Simulation summary

crystal; space group; system; method; remark; result; experimental value
VS2; P-3m1; -; PBE+D3(BJ); -; "ρ_0λ within the basal plane 9.916 10⁻¹⁶ Ω m²; product of resistivity and electron mean free path along the c direction 22.54 10⁻¹⁶ Ω m²"; -
Ag5InSnSb; Pmm2; -3% biaxial strain in the (001) plane; PET-OMAD-S (machine-learned potential); -; average volume per atom 19 Å³ per atom; -
CdHgS2; P-4m2; -; GGA-PBEsol; -; "lattice constant a 4.151 Å; length of lattice vector c 5.841 Å; density ρ 6.223 g/cc; avg. NN distance r_NN 2.532 Å"; -
Ga4N3Sb; P3m1; under 1 GPa; r²SCAN+rVV10; -; volume strain ε_V -1.384 %; -
rock-salt InP; Fm-3m; -; SevenNet-0 (machine-learned potential); without LO-TO splitting; highest Γ-point phonon frequency 98 cm-1; InP (zinc blende (B3), F-43m): highest zone-centre phonon 306.9 cm⁻¹ (confocal micro-Raman)
Sb2Ge3O9; -; sheet, +1.5% uniaxial strain in its plane, at right angles to a shortest lattice vector; LAK; doubtful; average electron effective mass 6.18 mₑ; -
Si2CGe; P3m1; -; GGA-PBE; -; average volume per atom 16 Å³ per atom; -
GdPt5; P6/mmm; -; GGA-PBEsol; -; E_form -0.7 eV per atom; -